First-principles data

In2GaAl3N6 (P31m) (P31m order with 67% unlike pairs) was studied in PET-MAD-S 1.6+D3(BJ) (machine-learned potential), where its volume equals 12.1 Å^3/atom.
Within MACE-MPA-0+D3(BJ) (machine-learned potential), α-beryllium diiodide (+0.8% uniaxial strain along [001]) is found to have a volume of 32.4 Å^3/atom. When unstrained BeI2 (Ibam) is measured, the volume is 34.29 Å³/atom (diffraction).
Pd5In3 (Pbam) (-0.5% biaxial strain in the (010) plane) was studied in DFT (PBE), where its DOS within ~0.4 eV of E_F equals 0.342 states/eV per atom, its E_strain equals 0.482 meV/atom and its average in-plane stress (σ_xx + σ_yy)/2 (tensile > 0) equals -0.979 GPa.
Within DFT (PBEsol), YB6 (Pm-3m) is found to have a compression modulus of 178 GPa. Experiment gives YB6 (Pm-3m) a bulk modulus of 165.9 GPa (cubic CaB6-type, 300 K, synchrotron X-ray diffraction in diamond anvil cell).
In2AlN3 (Cmc21) (-2.4% biaxial strain in the (100) plane) was studied in revPBE+D3(BJ), where its volume equals 13.4 Å^3/atom.
CuRu (Pm-3m) (on the lattice of TiRu) was studied in PET-OMat-S (machine-learned potential), where its G_VRH equals 33.60 GPa, its Young's modulus (Voigt–Reuss–Hill average) equals 90.79 GPa, its elastic stiffness coefficient c11 equals 104.6 GPa, its elastic stiffness coefficient c12 equals 100.1 GPa, its elastic stiffness coefficient c44 equals 101.6 GPa and its ν (Hill average) equals 0.351.
Within DFT (PBEsol), InBP2 (P3m1) (+1% uniaxial strain along [0001]) is found to have a calculated VBM–CBM gap of 0.00 eV.
NiFe (P4mm) (-0.5% biaxial strain in the (001) plane) was studied in DFT (PBEsol), where its DOS within ~0.2 eV of E_F equals 0.754 states/eV per atom, its spin polarisation in the vicinity of the Fermi level equals -48.45 % and its largest on-site spin moment equals 2.679 μB. Measurements on unstrained Fe0.5Ni0.5 (alloy, Fm-3m) find an ordered moment of 2.54 μB (single crystal, for Fe, 300 K, disordered, neutron scattering).
Within PBE+D3(BJ), Sn3ZrSe6Te2 (Pm) is found to have an average distance from the Sn site to its 6 nearest neighbors of 2.805 angstrom.
Within DFT (PBEsol), ordered AlP0.5As0.5 (R3m) (+1.2% biaxial strain in the (0001) plane) is found to have a total (electronic + ionic) dielectric constant of 11.2.
BaSc2B2O7 (R32) was studied in DFT (PBE), where its heat of formation equals -2.97 eV atom⁻¹.
Within DFT-LDA, quartz (silicon(IV) oxide) (P3221) is found to have a volume of 12.3 Å^3/atom. Experiment gives SiO2 (P3221) a volume of 12.58 Å³/atom (diffraction).
Ga6PN5 (P31m) (+1% biaxial strain in the (0001) plane) was studied in HSE06@PBE, where its calculated VBM–CBM gap equals 2.38 eV.
Within DFT-LDA, ordered Sn0.125Si0.375Ge0.5 (R3m) (-2.25% biaxial strain in the (0001) plane) is found to have a volume of 22.1 Å^3/atom.
Within PBE+U, EuCo3Al2 (P6/mmm) is found to have a volume of 15.6 Å^3/atom.
Within revPBE, PbTiS3 (Pm-3m) is found to have a calculated VBM–CBM gap of 0.00 eV.
Within DFT-LDA, Li2NaAs (Fm-3m) (remark: without LO-TO splitting) is found to have a maximum zone-center phonon frequency (no LO-TO splitting) of 342 1/cm.
Within DFT (PBE), ordered Mg0.25Hg0.75O (P3m1) is found to have a lowest optical-branch frequency at the BZ center (negative for an imaginary mode) of -25.68 1/cm.
Within PW91, GeSnO3 (Pm-3m) is found to have a volume of 13.3 Å^3/atom.
MgGeO3 (C2/m) (-0.75% uniaxial strain along [100]) was studied in DFT (PBE), where its distance from Ge to its farthest first-shell neighbor equals 1.841 angstrom and its mean strain normal to the load axis equals 0.148 %.
3R-gallium monoselenide (-1% biaxial strain in the (0001) plane) was studied in PBE+D3(BJ), where its volume equals 24.2 Å^3/atom. As measured, unstrained GaSe (P63/mmc) has a volume of 24.13 Å³/atom (diffraction).
Eu6CdIn (P-6m2) was studied in PET-OMat-S (machine-learned potential), where its G_VRH equals 8.41 GPa, its Young's modulus (Voigt–Reuss–Hill average) equals 21.94 GPa, its elastic stiffness coefficient c11 equals 27.06 GPa, its elastic stiffness coefficient c12 equals 14.07 GPa, its elastic stiffness coefficient c13 equals 12.18 GPa and its elastic stiffness coefficient c33 equals 37.95 GPa.
rock salt terbium monoarsenide (-2.25% biaxial strain in the (001) plane) was studied in SCAN, where its N(E_F) equals 0.090 states/eV per atom, its spin polarisation in the vicinity of the Fermi level equals 37.46 % and its largest on-site spin moment equals 5.890 μB. Experiment gives unstrained TbAs (Fm-3m) an ordered moment of 7.7 μB (powder, for Tb, neutron diffraction).
Hf3Cu4Ge2 (P-62m) (+1.2% uniaxial strain along [11-20]) was studied in r2SCAN meta-GGA, where its DOS within ~0.2 eV of E_F equals 0.317 states/eV per atom, its E_strain equals 1.209 meV/atom and its axial stress under uniaxial loading (tensile positive) equals 2.060 GPa.
ordered Ge0.375Si0.625 (Cm) (+2% uniaxial strain along [100]) was studied in DFT (PBEsol), where its distance from Si to its farthest first-shell neighbor equals 2.429 angstrom and its mean strain normal to the load axis equals -0.343 %.
Within SCAN, SrMnSi2 (I4/mmm) (at 4 GPa) is found to have a spin polarisation in the vicinity of the Fermi level of -20.82 % and a largest on-site spin moment of 2.602 μB.
Within DFT (PBEsol), Ga2S2Te (I41md) (remark: doubtful) is found to have a directional harmonic mean hole mass ⟨1/m_h*⟩⁻¹ of 0.486 m₀.
Within DFT (PBE), AgTe (F-43m) is found to have a mass per unit volume of 6.161 g/cm³, a ⟨d_NN⟩ of 2.742 angstrom, a lattice parameter a of 6.332 angstrom and an average distance from the Te site to its 4 nearest neighbors of 2.742 angstrom. Experiment gives AgTe (empressite, Pnma) a density of 7.51 g/cm³ (natural massive mineral).
Ba2CeZrO6 (P4/mmm) (-1.2% uniaxial strain along [110]) was studied in DFT (PBEsol), where its volume equals 15.9 Å^3/atom.
B2S2Te (I41md) was studied in DFT (PBE), where its lowest optical-branch frequency at the BZ center (negative for an imaginary mode) equals 90.36 1/cm, its average high-frequency dielectric constant equals 8.278 and its zero-frequency electronic refractive index (directional average) equals 2.877.
GaAlSbBi (P3m1) (+1.5% biaxial strain in the (0001) plane) was studied in PW91, where its volume equals 32.8 Å^3/atom.
AlB5N6 (Amm2) (at 6 GPa) was studied in rev-vdW-DF2, where its distance from N to its farthest first-shell neighbor equals 1.535 angstrom and its (V − V_0)/V_0 equals -10.83 %.